First-principles data

[r²SCAN+rVV10] trigonal Pt2Ni3In4 (P3m1, No. 156): ΔEf = -0.27 eV per atom
[r²SCAN] rhombohedral ZnAl4As4Se (R3m, No. 160): ΔEf = -0.67 eV per atom
[AM05] tetragonal Y2W (I4/mmm, No. 139) (remark: doubtful: it includes the strain energy of another functional's geometry): ΔEf = 0.53 eV per atom
[GGA-PBEsol] hexagonal PdCu5 (P-62m, No. 189): ΔEf = -0.04 eV per atom
[PET-OMat-S (machine-learned potential)] hexagonal CoNi7 (P-6m2, No. 187): ΔEf = 0.02 eV per atom
[LDA] cubic CsMnO2 (Fd-3m, No. 227) (remark: doubtful: it includes the strain energy of another functional's geometry): ΔEf = -1.69 eV per atom
[r²SCAN] Pt4NiAl2Ru3 (Amm2) (remark: doubtful: it includes the strain energy of another functional's geometry): ΔEf = -0.35 eV per atom
[PET-OMat-S (machine-learned potential)] NiFe8Pt (Cmmm): ΔEf = -0.02 eV per atom
[GGA-PBEsol] Zr2Al3Ni (R-3m): ΔEf = -0.59 eV per atom
[PET-MAD-S 1.6 (machine-learned potential)] trigonal GeSe2 (P-3m1, No. 164) (remark: doubtful: it includes the strain energy of another functional's geometry): ΔEf = -0.15 eV per atom [lab value: GeSe2 (P21/c): formation enthalpy -102 kJ/mol (by combustion calorimetry in fluorine)]
[MS1] Ca2PtPdPb4 (Amm2) (remark: doubtful: it includes the strain energy of another functional's geometry): ΔEf = -0.57 eV per atom
[RPA@r²SCAN] SrRuFeP2 (I-4m2): ΔEf = -0.80 eV per atom
[r²SCAN] tetragonal Ga8P2As4BiSb (I-42m, No. 121): ΔEf = -0.34 eV per atom
[r²SCAN] orthorhombic KAgO2 (Pmmm, No. 47): ΔEf = -0.82 eV per atom
[rSCAN] TaAs2 (C2/m) (remark: doubtful: it includes the strain energy of another functional's geometry): ΔEf = -0.55 eV per atom
[WC] Cu4CdSi2S7 (C2) (remark: doubtful: it includes the strain energy of another functional's geometry): ΔEf = -0.52 eV per atom
[SevenNet-0 (machine-learned potential)] tetragonal Zn5In2Se8 (I-4m2, No. 119): ΔEf = -0.66 eV per atom
[GGA-PBEsol] cubic LiTaPtZn (F-43m, No. 216): ΔEf = -0.44 eV per atom
[optPBE-vdW] rhombohedral AgBiSe2 (R3m, No. 160): ΔEf = -0.15 eV per atom [lab value: AgBiSe2 (P-3m1): formation enthalpy -94.1 kJ/mol (298 K, EMF)]
[r²SCAN] orthorhombic PbSnS3 (Cmcm, No. 63): ΔEf = -0.57 eV per atom
[GGA-PBEsol] Pb3SnSeSTe2 (Pm), Pm order with 40% unlike pairs: ΔEf = -0.41 eV per atom
[MACE-MPA-0 (machine-learned potential)] FeCu (P4/mmm): ΔEf = 0.15 eV per atom [lab value: FeCu (alloy, Fm-3m): formation enthalpy 25.99 kJ/mol (DSC heat of decomposition into Fe and Cu)]
[SevenNet-0 (machine-learned potential)] trigonal BaPbRu2O6 (P3m1, No. 156): ΔEf = -1.40 eV per atom
[r²SCAN+rVV10] monoclinic C8H6Se2 (P21/c, No. 14): ΔEf = 0.11 eV per atom
[GAM] tetragonal Zr5Ni2Rh (P-4m2, No. 115): ΔEf = -0.14 eV per atom
[MACE-MPA-0 (machine-learned potential)] hexagonal LaZnSi (P-6m2, No. 187): ΔEf = -0.66 eV per atom
[r²SCAN] Cd2SnPbP3Sb (P1): ΔEf = -0.05 eV per atom
[LDA] tetragonal Au4Cu3Hg (I4/mmm, No. 139) (remark: doubtful: it includes the strain energy of another functional's geometry): ΔEf = -0.01 eV per atom
[SevenNet-0 (machine-learned potential)] tetragonal ordered Sr0.5Ca0.5CuF4 (I422, No. 97): ΔEf = -2.72 eV per atom
[MACE-MPA-0 (machine-learned potential)] monoclinic CoAl2Sn2 (C2/m, No. 12): ΔEf = -0.04 eV per atom
[r²SCAN+SOC] trigonal Rh2Ga2Sn (P-3m1, No. 164): ΔEf = -0.47 eV per atom
[LDA] monoclinic ordered Na2Cd0.5Zn0.5Sn (C2/m, No. 12): ΔEf = -0.14 eV per atom